DFT results

According to r²SCAN, Sc3Rh5Si2 (P4/mbm, No. 127) has a net moment of 0.0 μB/atom. According to an independent-particle absorption spectrum (r2SCAN, shifted to G0W0's gap), MgGa2SiN4 (Pmn2_1, No. 31) (remark: by direct transitions alone, 0.12 eV above the indirect gap) has a photon energy at which absorption reaches 1 per μm of 5.06 eV. At the HSE level, ScInS3 (I41/amd) shows a calculated least direct gap of 2.43 eV. At the Boltzmann equation in the hybrid HSE06, with N's mass set to 28 level, wurtzite-derived orthorhombic ZnSnN2 (Pna2_1, No. 33) (temperature: 300, mass of: N, mass: 28.0) shows a mean lattice thermal conductivity at 300 K by the Boltzmann equation in HSE06, with one element's mass changed of 37.17 W/(m K), a lattice thermal conductivity in its best direction at 300 K by the Boltzmann equation in HSE06, with one element's mass changed of 37.81 W/(m K), a lattice thermal conductivity in its worst direction at 300 K by the Boltzmann equation in HSE06, with one element's mass changed of 36.04 W/(m K), a ratio of the best direction's lattice thermal conductivity to the worst's at 300 K by the Boltzmann equation in HSE06, with one element's mass changed of 1.05, a mean lattice thermal conductivity with one isotope of each element at 300 K by the Boltzmann equation in HSE06, with one element's mass changed of 38.87 W/(m K) and a mean width of the phonons, as a share of their frequency, at 300 K by the Boltzmann equation in HSE06, with one element's mass changed of 0.70 %. At the r²SCAN level, Sc5O5N (C2/m) shows a plasma energy in r2SCAN of 4.28 eV, a resistivity at 300 K of a square wire 8 nm wide in r2SCAN of 25.3 μΩ cm, a phonon-limited resistivity at 77 K by Ziman's formula of 0.72 μΩ cm, a Drude lifetime of the electrons at 300 K in r2SCAN of 13.8 fs, a rise of the phonon-limited resistivity with temperature at 300 K in r2SCAN of 0.489 % per K and a ratio of the highest to the lowest resistivity by direction in r2SCAN of 1.80. At the r2SCAN+rVV10 level, Ta7Mo (P4/mmm, No. 123) shows a width of the hyperbolic range of photon energy of 0.00 eV, a chroma C* of 3, a lightness L* of 73, a redness a* of 3, a yellowness b* of -1 and a least plasma energy over polarisations of 6.64 eV. At the r²SCAN level, Sr2ZnIrO6 (I4/m, No. 87) shows an energy of formation of -2.0 eV/atom. According to r²SCAN, the (0001) facet of Sr3MgSi8 (R32, No. 155) has a surface energy of 0.8 J/m2. At the r2SCAN+rVV10 level, the (1 0 1) facet of Bi2MgSnO6 (P2_1/c, No. 14) shows a surface energy of 1.2 J/m2. At the r2SCAN+U level, Fe5(PO4)4 (P-1, No. 2) (remark: the magnetic order is undecided) shows a net moment of 0.2 μB/atom. According to r²SCAN, the (1 1 0) facet of Li4Nb3TeO12 (P1, No. 1) (remark: perhaps lowered by a distortion) has a surface energy of 0.6 J/m2. According to r²SCAN, the (01-14) facet of Rh2Au (P-3m1, No. 164) has a work function of 4.8 eV. At the r²SCAN level, the (0 1 1) facet of Hf3AlC (Cmcm, No. 63) shows a surface energy of 2.1 J/m2. According to r²SCAN, the (1 1 1) facet of CsCl-type OsAl has a work function of 4.9 eV. At the HSE level, orthorhombic LuGaO3 shows a calculated least direct gap of 5.72 eV, a density of 9.08 g/cm³ and an energy above competing phases of 48 meV/atom. When LuGaO3 (phase not stated) is measured, the density is 8.8 g/cm³. At the r²SCAN level, KGaTe2 (I-42d) shows a net moment of 0.0 μB/atom. According to r²SCAN, EuPaS4 (I4_1/amd, No. 141) has an energy of formation of -1.9 eV/atom. According to r²SCAN, TiVSnC (P6_3mc, No. 186) has a bulk modulus of 145 GPa. According to r²SCAN, AuBe2 (Fd-3m, No. 227) (wavelength: 633, thickness: 10) has a least plasma energy over polarisations of 6.22 eV, a ratio of the second-greatest to the greatest of the three principal plasma energies of 1, a reflectance at 633 nm of 48 %, a plasmonic quality −ε1/ε2 at 633 nm of 0.13, a lightness L* of 71 and a redness a* of 5. According to r2SCAN+rVV10, Cu3TaTe2S2 (Cmm2, No. 35) has a volume of 23 Å³/atom. At the r2SCAN+rVV10 level, the (101) surface of GeBrF3 (Cmc21) shows a surface energy of 0.1 J/m2. At the isotropic Eliashberg theory in r2SCAN level, LaMg11Rh (C2/m, No. 12) shows a superconducting temperature by isotropic Eliashberg theory in r2SCAN, with any correction for spin-orbit coupling of 0.0 K. According to r²SCAN, Sc2TaC2 (P3m1, No. 156) has a density of 6.69 g/cm³, a cohesive energy of 6.81 eV/atom and a states at Fermi level of 0.48 per eV per atom. According to r²SCAN, the (1 0 1) facet of Pd5AlSb (Pnma, No. 62) has a work function of 4.5 eV. According to HSE06+D3, (CH9N6)(C2H3O2N6) (P-1) has an energy of formation of 0.0 eV/atom. According to r2SCAN+U, with HSE06's ε∞, SrV4O10 (P-1, No. 2) has a highest vibration at Γ, with the longitudinal shift of 1036 cm⁻¹ and a largest principal refractive index of 2.28. According to HSE06, with r2SCAN's spin-orbit correction, GaS (R-3m, No. 166) has a calculated band gap in the photodiode of 2.41 eV. According to r²SCAN, Ta4SiB (P4/mcc, No. 124) has a volume of 15 Å³/atom. At the r2SCAN, for the best-conducting or the mean polarisation level, ZrHg (P4/mmm) (remark: above a zero of ε1 at 1.86 eV that is too damped to count) shows an energy of the lowest plasmon for the best-conducting or the mean polarisation of 13.71 eV. According to r²SCAN, Bi3O2S3 (C2/m, No. 12) has a volume of 21 Å³/atom. As measured, Bi3O2S3 (I4/mmm) has a volume of 20.31 Å³/atom (diffraction). According to r²SCAN, Mn7Fe (Fm-3m, No. 225) has a volume of 13 Å³/atom. According to r²SCAN, Föppl-structure Li2O2 has a shear modulus of 58 GPa and a Young's modulus of 140 GPa.